Computed values

EAM (force field) predicts that rhombohedral PdAg6 (R-3m, No. 166) (at p = 10 GPa) has an average volume per atom of 15.7 Å^3/atom. PET-MAD-S 1.6 (machine-learned potential) gives tetragonal Pt3Ag5 (P4/mmm, No. 123) an average volume per atom of 16.5 Å^3/atom. r²SCAN gives Cd2Si (Fm-3m) (remark: doubtful) an average volume per atom of 22.1 Å^3/atom. GGA-PBEsol gives tetragonal Ga4Bi2SeS (I-4m2, No. 119) an average volume per atom of 22.3 Å^3/atom. DFT-LDA predicts that tetragonal CdSn3O4 (I4mm, No. 107) (at p = 4 GPa) has an average volume per atom of 14.9 Å^3/atom. HSE gives monoclinic CaTiF5 (C2/c, No. 15) an average volume per atom of 15.1 Å^3/atom. In experiments on it, the volume is 14.94 Å³/atom (293 K, diffraction). SevenNet-0 (machine-learned potential) predicts that monoclinic Pt7In3 (C2/m, No. 12) (uniaxial [010] strain of +1.6%) has an average volume per atom of 17.0 Å^3/atom. r²SCAN+D3(BJ) predicts that triclinic C11H17NS3 (P1, No. 1) has an average volume per atom of 9.8 Å^3/atom. PET-OMAD-S (machine-learned potential) predicts that monoclinic BaScAuSe3 (P2_1/m, No. 11) has an average volume per atom of 24.9 Å^3/atom. GGA-PBEsol gives monoclinic CaMg5ZnCu (C2/m, No. 12) an average volume per atom of 21.7 Å^3/atom. GAM gives Sc2AsSb (R-3m) an average volume per atom of 23.2 Å^3/atom. r²SCAN+D3(BJ) predicts that TaPtS4 (P2/m) (at 2 GPa) has an average volume per atom of 19.0 Å^3/atom. GGA-PBEsol predicts that Mg2AuInS4 (Amm2) has an average volume per atom of 22.9 Å^3/atom. HSE predicts that ZrRuSi (Pnma) has an average volume per atom of 16.0 Å^3/atom. In the lab, ZrRuSi (P-62m) shows a volume of 15.78 Å³/atom (diffraction). AM05 predicts that tetragonal ScNbMnFe (P4_2/mmc, No. 131) (+1.5% biaxial strain parallel to (001)) has an average volume per atom of 14.4 Å^3/atom. PET-MAD-S 1.6 (machine-learned potential) gives cubic CuInSn (F-43m, No. 216) (uniaxial [100] strain of +2%) an average volume per atom of 21.5 Å^3/atom. r²SCAN gives trigonal Ga5AlN3P3 (P3m1, No. 156) an average volume per atom of 15.4 Å^3/atom. GGA-PBEsol predicts that CuAl5Se8 (F-43m) has an average volume per atom of 20.7 Å^3/atom. GGA-PBEsol gives orthorhombic MnSn6 (Cmcm, No. 63) (at p = 3 GPa) an average volume per atom of 23.0 Å^3/atom. r²SCAN predicts that monoclinic In5Sn2 (C2/m, No. 12) has an average volume per atom of 26.7 Å^3/atom. WC gives trigonal silver indium sulfide (AgInS2) (P3m1, No. 156) an average volume per atom of 24.1 Å^3/atom. When AgInS2 (R-3m) is measured, the volume is 19.76 Å³/atom (diffraction). DFT-LDA gives tetragonal MgPbSe2 (I-42d, No. 122) an average volume per atom of 31.2 Å^3/atom. GGA-PBEsol predicts that monoclinic BaNa2GeSSe3 (Cm, No. 8) has an average volume per atom of 25.8 Å^3/atom. r²SCAN gives cubic ScFe4Ga (F-43m, No. 216) (parallel spin alignment) (remark: doubtful) an average volume per atom of 13.8 Å^3/atom. PET-OMat-S (machine-learned potential) predicts that hexagonal WTeO6 (P6/mmm, No. 191) (+1.2% biaxial strain parallel to (11-20)) has an average volume per atom of 15.6 Å^3/atom. rVV10 gives monoclinic C2MgN2Se2 (P2_1/c, No. 14) an average volume per atom of 19.7 Å^3/atom. r²SCAN predicts that Rb2CdGe (Cmcm) has an average volume per atom of 37.4 Å^3/atom. PET-OMat-S (machine-learned potential) gives monoclinic Zr2W2N3 (C2/m, No. 12) an average volume per atom of 12.5 Å^3/atom. GGA-PBEsol predicts that monoclinic FrHgCu2S2 (C2/m, No. 12) has an average volume per atom of 28.1 Å^3/atom. PBEsol+U+D4 gives rhombohedral Ba2SrUO6 (R-3, No. 148) an average volume per atom of 16.9 Å^3/atom. MACE-MPA-0 (machine-learned potential) predicts that orthorhombic YScZr6Cu4 (Amm2, No. 38) has an average volume per atom of 20.2 Å^3/atom. r²SCAN gives LiAg2Cl3 (Cmcm) an average volume per atom of 20.1 Å^3/atom.